Computed values

crystal & space group & case & lab value & theory & remark & result \\
\hline
Al2CaS4 & P-42m & - & - & LDA (VWN) & - & effective mass of electrons 0.31 m_e \\
BaAg2Al & R-3m & - & - & PBEsol & - & ρ0λ averaged over transport directions 14.88 10⁻¹⁶ Ω m²; basal-plane ρλ 11.26 10⁻¹⁶ Ω m²; out-of-plane (c-axis) ρλ product 41.80 10⁻¹⁶ Ω m²; Poisson's ratio νH in the Hill approximation 0.311; longitudinal wave velocity of the polycrystalline aggregate 3.455 km s⁻¹; vt (polycrystal) 1.808 km s⁻¹ \\
BeHgMgS3 & Imm2 & (001) biaxial strain, ε = -3% & - & PBEsol & - & V/N 19.7 Å^3/atom \\
AlSiP & P3m1 & uniaxial [0001] strain of -4.5%, laterally clamped & - & PBEsol & - & computed band gap 0.56 eV \\
rocksalt CdS & - & (111) biaxial strain, ε = +1% & unstrained CdS (F-43m): volume 24.81 Å³/atom (diffraction) & TM & - & V/N 20.2 Å^3/atom \\
AlIn5N4As2 & P3m1 & - & - & HSE06 & - & V/N 18.2 Å^3/atom \\
NbCsNa2O4 & I-42m & (001) biaxial strain, ε = -3% & - & BLYP+D3(BJ) & - & computed band gap 4.10 eV \\
InIr2Sc3 & P4/mmm & - & - & LAK & - & V/N 19.4 Å^3/atom \\
half-Heusler CoTiSb & - & -2% [110] uniaxial strain & - & sX-LDA & - & computed minimum vertical band gap 1.831 eV \\
MoSi2-type AlAu2 & I4/mmm & biaxially strained by +3% in the (110) plane, cell otherwise fixed & - & r2SCAN & - & minimum optical phonon frequency ω_min at the Γ point (imaginary modes negative) 55.68 cm⁻¹ \\
WNbAsP & Imm2 & - & - & HSE06 & - & D(E) averaged from about 0.2 eV below to about 0.2 eV above EF 0.325 states/eV per atom; mean Fermi velocity ⟨vF⟩ 5.752 10⁵ m/s \\
InCuBr4 & I-4 & - & - & SCAN0 & - & computed band gap 3.53 eV \\
ordered InP0.5Sb0.5 & Cm & - & - & r2SCAN & - & density ρ 5.268 g/cm³; ⟨dNN⟩ 2.630 Å; a-axis lattice constant 14.57 Å; b-axis lattice constant 4.402 Å; cell parameter along the c axis 7.637 Å; interaxial angle β in the conventional cell 100.1 ° \\
Si2CGe & Pmn21 & - & - & LDA & - & V/N 14.3 Å^3/atom \\
Cu2PtTi & Cmcm & - & - & PBEsol & without LO-TO splitting & highest optical phonon frequency at Γ 263 cm⁻¹ \\
LiSr4B3N6 & Im-3m & - & - & PBEsol & doubtful: two programs disagree under PBEsol & static relative permittivity 38.4 \\